Computed values

- Ag2Sr [P6/mmm]: DFT-PBEsol volume per atom 25.6 Å^3/atom; vs experiment: Ag2Sr (Imma): volume 25.57 Å³/atom (diffraction)
- Zr3PbSrO8 [Cm]: MACE-MPA-0 (machine-learned potential) volume per atom 16.2 Å^3/atom